First-principles data

optB86b-vdW run on monoclinic Ti3MoSi8 [P2/m, monoclinic] (remark: doubtful: it includes the strain energy of another functional's geometry) finished: E_form = -0.4 eV/atom
PBEsol run on monoclinic Pt4Ni4Ge3Ti5 [Pm, monoclinic] finished: D(E) averaged from about 0.4 eV below to about 0.4 eV above EF = 0.639 states/eV per atom
PBEsol run on Mg3Li2Au [P-3m1], +0.75% biaxial strain in the (10-10) plane finished: volume per atom = 18 Å3/atom
r2SCAN+D3(BJ) run on AgInAsCl [I212121] finished: computed bandgap energy = 0.5 eV
MACE-MPA-0 (machine-learned potential) run on Fe2SnSi [P-6m2] finished: K0 = 126 GPa
PBE run on monoclinic V3Co4NiSi4 [Pm, monoclinic] finished: computed bandgap energy = 0.0 eV
PBE run on tetragonal CoNiSi4 [P4/mmm, tetragonal], +1.5% uniaxial strain along [001] finished: computed bandgap energy = 0.0 eV
PBEsol run on rhombohedral YInOSe [R3m, rhombohedral] finished: electron effective mass = 0.55 mₑ
LDA run on BaVSe3 [P63/mmc], spins alternating (0001) planes finished: D(E) averaged from about 0.2 eV below to about 0.2 eV above EF = 0.863 states/eV per atom, highest spin magnetic moment among all atomic sites = 0.608 μB, energy relative to the ferromagnetically initialized configuration = 9.03 meV per V atom
r2SCAN run on rhombohedral K4ZnP2 [R-3m, rhombohedral] (remark: doubtful) finished: hole eff. mass (directional harmonic avg.) = 2.694 mₑ
vdW-DF2 run on L10-ordered PdFe finished: magnetic moment = 1.6 Bohr magnetons per atom; vs observed: PdFe (disordered fcc, Fm-3m): saturation moment per atom = 1.5 μB (298 K, atomically disordered)
PBE run on orthorhombic Cs2CoP2 [Cmcm, orthorhombic] finished: unit-cell parameter a = 7.025 Å, b = 15.52 Å, lattice parameter c = 5.683 Å
PET-OMat-S (machine-learned potential) run on CaWO4 [I41/a], -3% biaxial strain in the (001) plane finished: strain energy Es = 13.90 meV per atom, mean biaxial stress (tension positive) = -5.837 GPa
GW (G₀W₀@PBE) run on cubic diamond (C) finished: computed smallest direct gap = 7.436 eV; vs observed: smallest direct gap = 7.3 eV (diamond, 298 K)
PET-OMat-S (machine-learned potential) run on orthorhombic ZnPbPSb [Pmm2, orthorhombic] finished: E_form = 0.1 eV/atom
PBE run on tetragonal rutile SnO2, -3% biaxial strain in the (001) plane finished: ε⊥ (normal to the (001) plane) = 2.288 %
PET-OMat-S (machine-learned potential) run on Ca3Ag3PBi2 [P-6] finished: elastic constant C44 = 28.55 GPa, ν_VRH = 0.284, longitudinal sound velocity vl (polycrystalline) = 3.523 km s⁻¹, transverse elastic wave velocity in the polycrystal = 1.934 km s⁻¹, Debye temperature from elastic constants = 220.3 K
LDA run on MgZnO2 [Cm] finished: computed bandgap energy = 1.8 eV; vs observed: Mg0.5Zn0.5O (alloy): band gap = 4.5 eV (film, metastable solid solution)
PBEsol run on ThCr2Si2-type LaCo2P2 finished: magnetic moment = 0.2 Bohr magnetons per atom; vs observed: saturation moment per atom = 0.16 μB
MACE-MPA-0 (machine-learned potential) run on cubic TiNbAl2 [Fm-3m, cubic] finished: wavenumber of the lowest-lying optical phonon at the Brillouin zone centre (negative if imaginary) = 26.10 1/cm
r2SCAN run on Mn2Fe5 [R-3m], +4.5% uniaxial strain along [0001], other dimensions held (remark: doubtful) finished: D(E) averaged from about 0.2 eV below to about 0.2 eV above EF = 1.792 states/eV per atom
HSE06@PBE run on gahnite (ZnAl2O4), -0.8% biaxial strain in the (001) plane finished: computed bandgap energy = 5.7 eV
PET-OMAD-S (machine-learned potential) run on monoclinic Rb2TeO3 [C2/m, monoclinic], -1% biaxial strain in the (010) plane finished: volume per atom = 23 Å3/atom; vs observed: unstrained Rb2TeO3 (C2/m): volume = 22.73 Å³/atom (diffraction)
rev-vdW-DF2 run on trigonal Si3C2Ge [P3m1, trigonal], at 1 GPa finished: volume change = -1.432 %
revPBE run on tetragonal Pb4C3Ge [P-4m2, tetragonal] (remark: doubtful: it includes the strain energy of another functional's geometry) finished: E_form = 1.2 eV/atom
PBEsol run on rhombohedral ScGa2AlO6 [R3, rhombohedral], +2.4% uniaxial strain along [0001], other dimensions held finished: hole eff. mass (directional harmonic avg.) = 2.089 mₑ, strain energy Es = 5.088 meV per atom, σ (uniaxial, tension positive) = 7.301 GPa
MACE-MPA-0+D3(BJ) (machine-learned potential) run on tetragonal BaH2 [P4_2/mnm, tetragonal] finished: E_form = -0.4 eV/atom; vs observed: BaH2 (Pnma): formation enthalpy = -177 kJ/mol (298 K)
AM05 run on CuInSn [I4mm] finished: E_form = 0.1 eV/atom
LAK run on monoclinic HfGeSi2O8 [P2, monoclinic] (remark: doubtful: it includes the strain energy of another functional's geometry) finished: energy relative to the C222 ordering = -11.42 meV per atom
PBE run on Ga2TeSe, two-dimensional crystal finished: computed bandgap energy = 1.2 eV
EAM (force field) run on rhombohedral Co2PdNi [R-3m, rhombohedral], -2% biaxial strain in the (0001) plane finished: volume per atom = 12 Å3/atom
SevenNet-0 (machine-learned potential) run on tetragonal SrCuOF [P4/nmm, tetragonal] finished: volume per atom = 14 Å3/atom